Computed values

Task: estimate the r²SCAN result for O-site P (P$_{\mathrm{O}}$) (site 2 of 3) in SrTa$_{4}$O$_{11}$ (space group P6$_{3}$22, no. 182) (substitution level 1/22).
Answer: energy of substitution 6.96 eV

Task: estimate the PBEsol result for Y$_{3}$Ag$_{8}$ (space group C2/m, no. 12) (remark: without LO-TO splitting).
Answer: highest phonon wavenumber at q = 0 (without LO–TO splitting) 182 cm^-1

Task: estimate the HSE06 result for NbRuPt$_{2}$ (space group P4/mmm, no. 123).
Answer: DOS near E$_{F}$ (about ±0.4 eV) 0.459 states/eV per atom, G$_{H}$ 159.8 GPa, Young's modulus (Voigt–Reuss–Hill average) 406.9 GPa, c$_{11}$ 458.6 GPa, c$_{12}$ 222.2 GPa and c$_{13}$ 215.2 GPa

Task: estimate the r2SCAN+D3(BJ)-ATM result for Ta-site vanadium in a sheet of tantalum carbosulfide (substitution level 1/14).
Answer: energy of substitution 0.59 eV

Task: estimate the rev-vdW-DF2 result for a neutral Ta vacancy defect (Vac$_{\mathrm{Ta}}$) (4-fold site) in T2-Ta$_{5}$B$_{2}$Si (32-atom supercell, elemental reference states) (remark: doubtful: it includes the strain energy of another functional's geometry).
Answer: formation energy 2.87 eV

Q: What does r2SCAN+D3(BJ) give for CaGa$_{2}$As$_{2}$O$_{7}$ (space group R32, no. 155)?
A: The static dielectric constant ε$_{0}$ is 10.5.

Q: What does r²SCAN give for a neutral Ta vacancy defect (Vac$_{\mathrm{Ta}}$) (8-fold site) in Ta$_{3}$W$_{4}$ (space group I4/mmm, no. 139) (35-atom cell, Ta-rich growth conditions)?
A: The formation energy is 5.24 eV.

Q: What does PBEsol give for SrMgSi4 (space group P6/mmm)?
A: The V/N is 19.1 A^3/atom.

Task: estimate the WC result for the (100) ZrNbNO$_{3}$ surface (space group P2$_{1}$, no. 4) (film thickness 14.9 Å) (remark: doubtful: it includes the strain energy of another functional's geometry).
Answer: γ$_{surf}$ 1.36 J/m²

Task: estimate the PBEsol result for CaAsP (space group Pm, no. 6) (remark: doubtful: the cells may differ in a second way, such as a distortion that only some of them made, so their differences needn't come from the stated change).
Answer: G$_{H}$ 26.32 GPa, Young's modulus (Voigt–Reuss–Hill average) 67.54 GPa and mixing enthalpy with respect to P21/m CaAs$_{2}$ and P21/m CaP$_{2}$ 24.57 meV per atom

Q: What does optB86b-vdW give for S-site Br (Br$_{\mathrm{S}}$) in zirconium monosulfide (space group P4/nmm, no. 129) (substitution level 1/16)?
A: The DOS near E$_{F}$ (about ±0.4 eV) is 0.598 states/eV per atom.

In the lab, bulk Ag2CdGeS4 (Pna21) shows a band gap of 2.32 eV (UV/vis/NIR diffuse reflectance).
Q: What does HSE12 give for the (100) Ag$_{2}$CdGeS$_{4}$ surface (space group I-42m, no. 121) (film thickness 5.6 Å)?
A: The calculated energy gap is 2.54 eV.

Task: estimate the rVV10 result for a neutral Mo interstitial in WTiMo2S8 (space group Pmm2) (24-atom cell, from the pure elements) (remark: doubtful: the cells may differ in a second way, such as a distortion that only some of them made, so their differences needn't come from the stated change).
Answer: formation energy 0.38 eV

Task: estimate the BEEF-vdW result for a neutral Ga vacancy defect (Vac$_{\mathrm{Ga}}$) (site 1 of 4) in In$_{3}$Ga$_{4}$Sb$_{7}$ (space group P1, no. 1) (28-atom supercell, elemental reference states) (remark: doubtful: it includes the strain energy of another functional's geometry).
Answer: formation energy 1.45 eV

Q: What does r²SCAN give for Te substituting for S (site 1 of 3) in Cd5Zn3S3Se5 (space group P3m1) (1 in 9)?
A: The energy of substitution is 0.39 eV.

Task: estimate the PBEsol result for barium bismuthate (space group R3, no. 146).
Answer: cell parameter a 6.099 Å and c-axis lattice parameter 16.67 Å

Task: estimate the r²SCAN result for B-site C (C$_{\mathrm{B}}$) in Zr$_{3}$InB (space group Pm-3m, no. 221) (with 12.5% carbon).
Answer: DOS near E$_{F}$ (about ±0.4 eV) 0.519 states/eV per atom

Task: estimate the r²SCAN result for Ga substituting for In in Mg6LaIn2 (space group P4/mmm) (1 in 8).
Answer: DOS near E$_{F}$ (about ±0.4 eV) 0.371 states/eV per atom

Q: What does r²SCAN give for La4SnPb3O4 (space group I4mm)?
A: The K$_{0}$ is 62 GPa.

Task: estimate the mBEEF result for the (010) Ag$_{4}$Al$_{3}$ surface (space group Cm, no. 8) (film thickness 7.4 Å).
Answer: calculated energy gap 0.00 eV

Q: What does MS-B86bl give for the (11-20) surface of SrLaPt2P2 (space group P-3m1) (8.3 Å film)?
A: The work function is 3.50 eV.

Q: What does PBEsol give for BaInGaO4 (space group Imma)?
A: The ω$_{max}$(Γ) of the simulation cell is 632.8 cm^-1.

Q: What does HSE06 give for neutral interstitial H (H$_{\mathrm{i}}$) in CaSc$_{2}$In$_{9}$ (space group P4/mmm, no. 123) (24-atom supercell, elemental reference states) (remark: doubtful: it includes the strain energy of another functional's geometry)?
A: The formation energy is 0.55 eV.

Q: What does HSE06 give for Ti substituting for Cd in CdP2 (space group Pna21) (1 in 8)?
A: The energy of substitution is -0.27 eV.

Task: estimate the LDA result for the (001) surface of K5AuI4 (space group I4/mmm) (17.3 Å film) (remark: doubtful: it includes the strain energy of another functional's geometry).
Answer: γ$_{surf}$ 0.16 J/m²

Q: What does PBEsol+D3 give for a neutral Zn vacancy (site 2 of 3) in Zn6S5Se (space group P31m) (36-atom cell) (remark: doubtful: the moment doesn't fit the electron count, so bands are partly filled on this k-mesh)?
A: The net spin magnetization integrated over the cell is 1.246 μ_B and the maximum site-projected spin moment is 0.322 μ_B.

Task: estimate the HISS result for Na substituting for Li in a sheet of Li2PdI6 (1 in 8).
Answer: VBM depth below vacuum 7.04 eV

Task: estimate the HSE06 result for the (001) iron(II) niobate surface (space group C2/m, no. 12) (film thickness 17.9 Å).
Answer: γ$_{surf}$ 0.95 J/m²

Q: What does PBEsol give for Ir substituting for Ta in LaTaO4 (space group Cmc21) (1 in 4)?
A: The calculated HOMO-LUMO gap is 0.213 eV.

Q: What does HSE06 give for Nb-site Zr (Zr$_{\mathrm{Nb}}$) in Nb$_{2}$Ge (space group I4/mcm, no. 140) (substitution level 1/16)?
A: The DOS near E$_{F}$ (about ±0.4 eV) is 0.527 states/eV per atom.

As measured, PtSi (Pnma) has a work function of 5.4 eV (approximate mid-value of reported values).
Q: What does r2SCAN+SOC give for the (110) orthorhombic platinum silicide surface (film thickness 6.1 Å)?
A: The work function is 4.94 eV.

Q: What does HSE06 give for the (010) TlHfS$_{2}$Cl surface (space group P2$_{1}$/m, no. 11) (film thickness 12.8 Å)?
A: The calculated energy gap is 2.13 eV.